* Sn3GeO8 [Immm], -0.8% biaxial strain in the (001) plane: r2SCAN meta-GGA energy at which optical absorption first reaches 10 per micrometre 4.189 eV, 589 nm reflectivity 11.63 %, refractive index at 589 nm 2.035, imaginary refractive index (589 nm) 0.002, refractive index at 193 nm 2.320, imaginary refractive index (193 nm) 0.385
* ordered CaCd0.5Zn0.5Se2 [#42]: r2SCAN meta-GGA energy at which optical absorption first reaches 10 per micrometre 3.273 eV, 589 nm reflectivity 18.79 %, refractive index at 589 nm 2.530, imaginary refractive index (589 nm) 0.006, refractive index at 193 nm 1.779, imaginary refractive index (193 nm) 1.368
* Al3B3N3SbP2 [P31m], +0.75% biaxial strain in the (0001) plane: HSE06 hybrid DFT energy at which optical absorption first reaches 10 per micrometre 3.325 eV, 589 nm reflectivity 22.89 %, refractive index at 589 nm 2.834, imaginary refractive index (589 nm) 0.044, refractive index at 193 nm 2.512, imaginary refractive index (193 nm) 1.652
* orthorhombic CsPbBr3 [#62], -1.6% uniaxial strain along [010]: r2SCAN meta-GGA energy at which optical absorption first reaches 10 per micrometre 4.204 eV, 589 nm reflectivity 12.51 %, refractive index at 589 nm 2.094, imaginary refractive index (589 nm) 0.000, refractive index at 193 nm 1.256, imaginary refractive index (193 nm) 1.489
* KNbO3 [#221], +3% uniaxial strain along [001]: DD-PBE0 energy at which optical absorption first reaches 10 per micrometre 3.465 eV, 589 nm reflectivity 17.18 %, refractive index at 589 nm 2.416, imaginary refractive index (589 nm) 0.000, refractive index at 193 nm 1.311, imaginary refractive index (193 nm) 1.729 [lab value: unstrained KNbO3 (Amm2): refractive index 2.21 (single crystal)]
* HfSiC2 [#160], +0.75% uniaxial strain along [0001]: DFT (PBEsol) energy at which optical absorption first reaches 10 per micrometre 1.646 eV, 589 nm reflectivity 37.21 %, refractive index at 589 nm 3.827, imaginary refractive index (589 nm) 1.038, refractive index at 193 nm 2.212, imaginary refractive index (193 nm) 2.130
* MgAsP [#21], +1.5% shear strain between [001] and [010]: AK13 energy at which optical absorption first reaches 10 per micrometre 2.882 eV, 589 nm reflectivity 25.89 %, refractive index at 589 nm 3.072, imaginary refractive index (589 nm) 0.007, refractive index at 193 nm 1.970, imaginary refractive index (193 nm) 2.196
* double perovskite Sr2AlTaO6 [Fm-3m], +1% uniaxial strain along [110]: TPSSh energy at which optical absorption first reaches 10 per micrometre 5.297 eV, 589 nm reflectivity 11.91 %, refractive index at 589 nm 2.054, imaginary refractive index (589 nm) 0.000, refractive index at 193 nm 1.800, imaginary refractive index (193 nm) 1.353
* Sr2Ca2Bi2Se [#139], at 4 GPa: HSE06 hybrid DFT energy at which optical absorption first reaches 10 per micrometre 1.620 eV, 589 nm reflectivity 35.70 %, refractive index at 589 nm 3.724, imaginary refractive index (589 nm) 0.923, refractive index at 193 nm 1.128, imaginary refractive index (193 nm) 1.708
* Cu2ZnGeS4 [#40]: M06 energy at which optical absorption first reaches 10 per micrometre 3.027 eV, 589 nm reflectivity 21.94 %, refractive index at 589 nm 2.762, imaginary refractive index (589 nm) 0.000, refractive index at 193 nm 2.696, imaginary refractive index (193 nm) 1.277 [lab value: Cu2ZnGeS4 (I-4): refractive index 2.65 (at 886 nm, variable-angle spectroscopic ellipsometry)]
* Fr3KBrCl3 [#38]: r2SCAN+rVV10 energy at which optical absorption first reaches 10 per micrometre 5.683 eV, 589 nm reflectivity 6.285 %, refractive index at 589 nm 1.669, imaginary refractive index (589 nm) 0.000, refractive index at 193 nm 2.018, imaginary refractive index (193 nm) 0.310
* RbIF6 [R-3m]: revM11 energy at which optical absorption first reaches 10 per micrometre 10.46 eV, 589 nm reflectivity 3.262 %, refractive index at 589 nm 1.441, imaginary refractive index (589 nm) 0.000, refractive index at 193 nm 1.517, imaginary refractive index (193 nm) 0.000